Computed values

| compound | symmetry | system | functional | remark | result | experimental value |
|---|---|---|---|---|---|---|
| RhPd5 | Cmmm | (010) surface, 5.8 Å film | rMS-RPBEl | - | mean density of states in a window of roughly ±0.2 eV centred on E<sub>F</sub> 1.966 states/eV per atom | - |
| Cd1 Mg2 Te4 Zn1 | Cm, no. 8 | - | LDA | - | volume 32 Å3/atom | - |
| Li1 Na1 Rb2 Te2 | P-4m2, no. 115 | Te-site Sb, 1 in 8 | GW (G₀W₀@r²SCAN) | - | calculated highest occupied to lowest unoccupied eigenvalue gap 1.414 eV | - |
| Ag1 Pd12 Y3 | P4/mmm, no. 123 | neutral Y vacancy defect (site 2 of 2), 32-atom cell | MS-B86bl | - | mean density of states in a window of roughly ±0.4 eV centred on E<sub>F</sub> 0.815 states/eV per atom | - |
| Ag1 Sb5 Sn4 | I4/mmm, no. 139 | neutral antisite Sn on the Ag sublattice, 50-atom cell | r2SCAN | - | mean density of states in a window of roughly ±0.4 eV centred on E<sub>F</sub> 0.435 states/eV per atom | - |
| orthorhombic perovskite sodium iron trifluoride | - | (100)-oriented surface, 8.5 Å film | r2SCAN | - | valence band maximum below the vacuum level 3.8 eV | - |
| Br4 Cs1 In2 Rb1 | C2, no. 5 | - | HSE06 | doubtful: it relaxed to a cell whose proportions differ from the given one's by over 8% | formation energy -1.3 eV atom⁻¹ | - |
| Co1 Fe2 Ga1 | P4/mmm, no. 123 | Ga-site Si, 1 in 8 | PBEsol | - | unit-cell edge length a 3.514 angstrom; c-axis length 3.693 angstrom; mean distance between the dopant and its 12 nearest neighbours 2.500 angstrom; change in average atomic volume -0.897 % | - |
| S4 Te2 V1 Zr2 | Cm, no. 8 | neutral antisite vanadium on the Zr sublattice (4-fold site), 27-atom cell, from the pure elements | r²SCAN+D3(BJ) | - | defect formation energy 2.3 eV | - |
| La2 Pt1 Si2 | C2/m, no. 12 | neutral H interstitial, 30-atom cell, from the pure elements | r2SCAN | - | defect formation energy -0.7 eV | - |
| SbNbSe4 | C2/m | - | r²SCAN+D3(BJ) | - | unit-cell edge length a 13.54 angstrom; cell parameter along the b axis 7.413 angstrom; c-axis length 6.569 angstrom; density 5.700 g/cm3; ⟨d<sub>NN</sub>⟩ 2.609 angstrom; lattice angle β of the conventional cell 110.4 degrees | - |
| palmierite-type strontium orthovanadate | - | vanadium-site Sn, 25% Sn | sX-LDA | - | calculated maximum bandgap in the neighbourhood of the Fermi energy 3.177 eV; net spin magnetisation per cell 1 μB | undoped Sr3V2O8 (R-3m): band gap 3.45 eV (powder, 295 K, UV-visible diffuse reflectance) |
| Mg8 P1 Se7 | Imma, no. 74 | middle pair | SCAN+rVV10 | doubtful: it includes the strain energy of another functional's geometry | pair interaction energy (negative = attractive) -0.040 eV | - |
| Zr2NbSe6 | - | I substituting for Se (next to 1 Nb and 2 Zr) in a sheet, 1 in 18 | r²SCAN+D3(BJ)-ATM | doubtful: the cells may differ in a second way, such as a distortion that only some of them made, so their differences needn't come from the stated change | substitution energy 0.2 eV | - |
| Mo4 Rh1 V5 | P4/mmm, no. 123 | (110)-oriented surface, 8.6 Å film | HSE12 | doubtful: it includes the strain energy of another functional's geometry | specific surface energy 3.0 J/m^2 | - |
| Be1 Cd1 Se2 | Pna2<sub>1</sub>, no. 33 | Se-site Sb (site 1 of 2), 1 in 16 | DD-r²SCANH | - | calculated maximum bandgap in the neighbourhood of the Fermi energy 1.425 eV; calculated highest occupied to lowest unoccupied eigenvalue gap 1.133 eV; net spin magnetisation per cell 1 μB; largest atomic spin magnetic moment 0.231 μB | - |
| C2 Ga1 Hf3 | P6<sub>3</sub>/mmc, no. 194 | neutral antisite Ga on the Hf sublattice (6-fold site), 36-atom cell, from the pure elements | MACE-MPA-0 (machine-learned potential) | - | defect formation energy 5.4 eV | - |
| Ta8CoNi3Al12 | R-3m | - | MACE-MPA-0 (machine-learned potential) | - | θ<sub>D</sub> from the mean sound velocity 461.2 K | - |
| Co1 Fe2 Ni3 Pt2 | P4mm, no. 99 | neutral antisite Ni on the Pt sublattice, 32-atom cell | r2SCAN | - | average outward movement of the atoms coordinating the defect site -0.044 angstrom; displacement d<sub>max</sub> of the most displaced host atom 0.064 angstrom | - |
| ordered Cd<sub>0.25</sub>Zn<sub>0.75</sub>S | Pmn2<sub>1</sub>, no. 31 | - | LDA | - | calculated minimum direct band gap 1.860 eV | Cd0.25Zn0.75S (alloy, P63mc): band gap 3.2 eV (film, optical absorption) |
| MgYNi2Ga2 | P-3m1 | (11-20) surface, 4.2 Å film | r2SCAN | - | specific surface energy 1.4 J/m^2 | - |
| Ag3 Cd2 Pd3 | Fmmm, no. 69 | - | HSE06 | - | calculated bandgap energy 0.0 eV | - |
| Mo1 N2 Zr1 | P31m, no. 157 | - | PET-OMat-S+D3(BJ) (machine-learned potential) | - | formation energy -1.1 eV atom⁻¹ | - |
| Pd1 S2 Y4 | Cmcm, no. 63 | neutral Pd vacancy defect, 28-atom cell, from the pure elements | MACE-MPA-0 (machine-learned potential) | - | defect formation energy 2.4 eV | - |
| Pt2 Rh5 | I4/mmm, no. 139 | - | r2SCAN | - | unit-cell edge length a 2.710 angstrom; c-axis length 27.02 angstrom; density 15.14 g/cm3; ⟨d<sub>NN</sub>⟩ 2.681 angstrom; closest atom–atom distance 2.664 angstrom | - |
| stannite-type copper manganese tin selenide | - | Sn-site Pb, 1 in 4 | PET-OMat-S (machine-learned potential) | - | substitution energy 0.4 eV | - |
| Po | R-3m | (10-10) surface, 9.6 Å film | PBEsol | - | ⟨d<sub>NN</sub>⟩ 3.169 angstrom; slab thickness d between the centres of the outermost atoms 7.899 angstrom; closest atom–atom distance 3.132 angstrom | - |
| A15 V<sub>3</sub>Pd | - | Pd-site Cd, 1 in 8 | r2SCAN | - | unit-cell edge length a 4.796 angstrom; mean distance between the dopant and its 12 nearest neighbours 2.721 angstrom; change in average atomic volume 0.955 % | - |
| Co2 Fe7 | P-3m1, no. 164 | - | LDA | - | mean density of states in a window of roughly ±0.2 eV centred on E<sub>F</sub> 0.863 states/eV per atom; spin polarization near the Fermi level 8.04 %; largest atomic spin magnetic moment 2.435 μB | - |
| BaPd2Au | R-3m | (10-10) surface, 8.0 Å film | HSE06 | - | mean density of states in a window of roughly ±0.2 eV centred on E<sub>F</sub> 0.340 states/eV per atom | - |
| La1 Mg8 Sb6 | R-3, no. 148 | (10-11)-oriented surface, 13.3 Å film | LDA | - | mean density of states in a window of roughly ±0.2 eV centred on E<sub>F</sub> 0.382 states/eV per atom | - |
| As1 Pd5 V1 | P4/mmm, no. 123 | As-site Sb, 1 in 4 | r2SCAN | - | mean density of states in a window of roughly ±0.4 eV centred on E<sub>F</sub> 0.512 states/eV per atom; spin polarization near the Fermi level 56.55 %; net spin magnetisation per cell 8.528 μB; largest atomic spin magnetic moment 2.078 μB | - |